crystal & space group & theory & mean atomic volume [Å³/atom] & experiment \\
\hline
MoSeTe & Pbca & HSE06 hybrid DFT & 25.5 & - \\
BeCu$_2$LuNi$_2$ & Cmmm & DFT (PBEsol) & 12.7 & - \\
Be$_5$HgI$_{12}$ & P1 & r2SCAN meta-GGA & 40.3 & - \\
FeMn$_4$N$_6$Zn & C2/m & r2SCAN meta-GGA & 9.2 & - \\
Ca$_3$Pr$_3$Th$_2$Zn$_4$ & P4/mmm & r2SCAN meta-GGA & 29.9 & - \\
C$_3$Cl$_2$Hf$_2$Zr$_2$ & P-3m1 & r²SCAN+D4 & 15.7 & - \\
Sc7Se6S & R-3 & r2SCAN meta-GGA & 20.1 & - \\
WS2 & P31m & r²SCAN+rVV10 & 18.5 & WS2 (R3m): volume = 17.74 Å³/atom (diffraction) \\
KBa4Be2Ti2B6O18ICl2 & P42nm & r2SCAN meta-GGA & 14.7 & - \\
Ba5Nb3O11 & P4/mmm & r2SCAN meta-GGA & 15.5 & - \\
AsC$_4$Li$_4$ & P2$_1$/m & r2SCAN meta-GGA & 12.2 & - \\
FeSn2SbO8 & P2 & r²SCAN+U & 11.4 & - \\